{"formula": "CoRhSb4", "sg": "Pc", "xc": "PET-OMat-S (machine-learned potential)", "bulk modulus [GPa]": 101}
{"formula": "intermetallic NaNi₂In₂", "sg": "P-1, no. 2", "xc": "GGA-PBEsol", "bulk modulus [GPa]": 59}
{"formula": "intermetallic Fe₂Ni", "sg": "Pnma, no. 62", "xc": "EAM (force field)", "remark": "doubtful: it relaxed to a cell whose proportions differ from the given one's by over 8%", "bulk modulus [GPa]": 213, "observed": "Fe2Ni (alloy, Fm-3m): bulk modulus = 101.6 GPa (298 K, adiabatic)"}
{"formula": "barium strontium gallium oxide (Ba₂SrGaO)", "sg": "P4/mmm, no. 123", "xc": "GGA-PBEsol", "bulk modulus [GPa]": 38}
{"formula": "MgLi₂SiSe₂S₂", "sg": "C2, no. 5", "xc": "PET-OMat-S (machine-learned potential)", "bulk modulus [GPa]": 40}
{"formula": "intermetallic MnRu₅", "sg": "P2/m, no. 10", "xc": "PET-OMat-S (machine-learned potential)", "bulk modulus [GPa]": 204}
{"formula": "Y4ScAlO9", "sg": "P21/c", "xc": "GGA-PBEsol", "bulk modulus [GPa]": 124}
{"formula": "yttrium palladium silicide (YPd₂Si)", "sg": "P6₃/mmc, no. 194", "xc": "PET-MAD-S 1.6 (machine-learned potential)", "bulk modulus [GPa]": 131}